First-principles data

- hcp Ho: PBE single-crystal elastic constant C33 86.5 GPa, single-crystal elastic constant C44 27.3 GPa, single-crystal elastic constant C66 28.0 GPa [expt.: C33 79.6 GPa (295 K, measured values compiled by Hearmon), C44 25.92 GPa (α, hcp, single crystal, 300 K, adiabatic)]
- orthorhombic BeSiN₂: r2SCAN single-crystal elastic constant C33 542 GPa, single-crystal elastic constant C44 168 GPa, single-crystal elastic constant C66 196 GPa
- rock-salt EuSe: AM05 single-crystal elastic constant C33 132 GPa, single-crystal elastic constant C44 23.6 GPa, single-crystal elastic constant C66 23.6 GPa [expt.: C44 22.8 GPa (cubic, 77 K)]
- zinc-blende HgSe: r2SCAN0 single-crystal elastic constant C33 66.9 GPa, single-crystal elastic constant C44 24.3 GPa, single-crystal elastic constant C66 24.3 GPa [expt.: C44 22 GPa (at 300 K, by pulse-echo sound-velocity measurements)]
- BaMgF₄ (Cmc2₁, orthorhombic): LDA single-crystal elastic constant C33 103 GPa, single-crystal elastic constant C44 27.7 GPa, single-crystal elastic constant C66 34.4 GPa
- pyrite-type PtSb₂ (Pa3̄, cubic): LAK single-crystal elastic constant C33 206 GPa, single-crystal elastic constant C44 48.6 GPa, single-crystal elastic constant C66 48.6 GPa [expt.: C44 59 GPa (pyrite, single crystal, 298 K, ultrasonic pulse-echo)]
- Ti2InC (P63/mmc): PBE single-crystal elastic constant C33 242 GPa, single-crystal elastic constant C44 84.7 GPa, single-crystal elastic constant C66 109 GPa
- beta′-MgAg: r2SCAN+D4 single-crystal elastic constant C33 93.0 GPa, single-crystal elastic constant C44 56.7 GPa, single-crystal elastic constant C66 56.7 GPa [expt.: C44 49.4 GPa (beta', single crystal, 200 K)]